Calculated properties

When tetragonal NiW8 (I4/mmm, no. 139) is calculated with SG4, the average volume per atom is 15.3 A^3/atom.
When tetragonal AlLiPdZr (P4/nmm, no. 129) is calculated with DFT (PBEsol), the average volume per atom is 16.0 A^3/atom.
When monoclinic ordered Sc0.5In0.5N (Cm, no. 8) is calculated with DFT (PBEsol), the average volume per atom is 11.9 A^3/atom.
We ran DFT (PBEsol) on rhombohedral MgPb5Se6 (R32, no. 155) and found that its average volume per atom is 33.1 A^3/atom.
We ran r2SCAN meta-GGA on Nb3VAs4Te4 (C2) (at 8 GPa) and found that its average volume per atom is 19.6 A^3/atom.
When CB4Cl6O (R3m) is calculated with r2SCAN+D4, the average volume per atom is 21.5 A^3/atom. Experimentally, it has a volume of 22.69 Å³/atom (292 K, diffraction).
When orthorhombic AuClS2 (C222_1, no. 20) is calculated with SCAN+rVV10, the average volume per atom is 23.9 A^3/atom.
When cubic ordered Co2FeSn0.25Si0.75 (Pm-3m, no. 221) is calculated with r2SCAN-L, the average volume per atom is 11.6 A^3/atom.
We ran DFT (PBEsol) on hexagonal ScZn4Zr (P6_3mc, no. 186) and found that its average volume per atom is 16.1 A^3/atom.
We ran r2SCAN meta-GGA on trigonal Pt2Si3 (P-3m1, no. 164) and found that its average volume per atom is 16.0 A^3/atom.
We ran DFT-LDA on TaW3Cu2 (Cmmm) and found that its average volume per atom is 14.4 A^3/atom.
We ran SG4 on monoclinic NbP2 (C2/m, no. 12) (-1% biaxial strain in the (010) plane) and found that its average volume per atom is 15.2 A^3/atom.